Simulation summary

crystal  symmetry  system  expt.  functional  remark  magnetization M [μ_B/atom]
tetragonal Fe<sub>6</sub>Ni<sub>7</sub>Pt  P4/mmm, no. 123  external pressure of 1.5 GPa  -  BEEF-vdW  -  1.5
zinc-blende MnTe  -  -  -  PBEsol+SOC  -  2.4
trigonal HfS<sub>6</sub>TiV  P3m1, no. 156  same cell size and shape as HfTiVSe<sub>6</sub>  -  TM  -  0.1
orthorhombic Co<sub>3</sub>Ni<sub>3</sub>RuTi  Amm2, no. 38  same cell size and shape as TiRuNi<sub>3</sub>Al<sub>3</sub>  -  OFR2  -  0.8
tetragonal Al<sub>4</sub>Co<sub>5</sub>Cu  P4/mmm, no. 123  external pressure of 5 GPa  -  DFT (r2SCAN)  -  0.1
UCoAs2  P4/nmm  -  saturation moment per atom = 0.45 μB  DFT-PBEsol  -  0.5
trigonal Co<sub>2</sub>In<sub>3</sub>Ni<sub>6</sub>Pd  P3m1, no. 156  -  -  DFT-PBEsol  -  0.3
orthorhombic Al<sub>2</sub>B<sub>2</sub>Mn<sub>3</sub>  Cmmm, no. 65  ferromagnetic configuration  -  DFT-PBEsol  -  0.2
trigonal CrN<sub>3</sub>NbTi  P3m1, no. 156  (10-10) biaxial strain, ε = +0.75%  -  DFT-PBEsol  -  0.4
orthorhombic Mn<sub>2</sub>SeTe  Pmmn, no. 59  same cell size and shape as Cd<sub>2</sub>SeTe  -  DFT-PBEsol  -  2.4
Fe3PtPd4  Pmmm  on the lattice of Fe3PtNi4  -  AM05  -  1.2
W2MoNi  Fm-3m  on the lattice of Ti2MoNi  -  hybrid DFT (HSE06)  -  0.0
orthorhombic Cu<sub>2</sub>Fe  Fmmm, no. 69  (001) biaxial strain, ε = -0.75%  -  DFT (r2SCAN)  not the ground state  0.0
HfZrVS6  P3m1  +6.75% shear strain between [11-20] and [1-100]  -  rev-vdW-DF2  -  0.1
monoclinic Ag<sub>2</sub>F<sub>6</sub>Mn  C2/m, no. 12  -  -  DFT (r2SCAN)  -  0.3
tetragonal Ag<sub>2</sub>NiO<sub>2</sub>Se<sub>2</sub>Sr<sub>2</sub>  I4/mmm, no. 139  -  -  PBEsol+U  -  0.2